Simulation summary

1. triclinic KCl3·2H2O (P-1, triclinic), gap: HSE06: the Bethe-Salpeter equation (on r2SCAN's bands) binding energy of the lowest singlet exciton by the Bethe-Salpeter equation 2.401 eV, height of the first bright exciton above the lowest singlet 1182 meV, total oscillator strength of the first bright exciton 0.15 per nm³, best-polarised oscillator strength of the first bright exciton 0.5 per nm³, height of the lowest singlet exciton above the lowest triplet 605.9 meV
2. cubic Y3CaSi (Pm-3m, cubic): PBE net moment 0.00 μB/atom
3. orthorhombic BaBr2: rev-vdW-DF2 net moment 0.00 μB/atom
4. monoclinic Na3AsO2S2 (Cm, monoclinic): HSE06 calculated least direct gap 4.57 eV
5. rhombohedral Ga2Ba2H9F (R3, rhombohedral): PBE net moment 0.00 μB/atom
6. ICl (P63/m): r2SCAN+D4 field gradient Vzz at Cl 34.08 10²¹ V/m², asymmetry η of the gradient at Cl 0.09, quadrupole resonance frequency of ³⁵Cl 33.70 MHz, quadrupole coupling of ³⁵Cl 67.32 MHz
7. hexagonal Li2O2 (P63/mmc, hexagonal), gap: G0W0: the Bethe-Salpeter equation (on r2SCAN's bands, from G0W0's gap) calculated photon energy of the first bright exciton (counted from G0W0's gap) 4.05 eV
8. Ga2O3 (Cmc21): r2SCAN volume 10.2 Å³/atom; vs lab value: Ga2O3 (C2/m): volume = 10.44 Å³/atom (273 K, diffraction)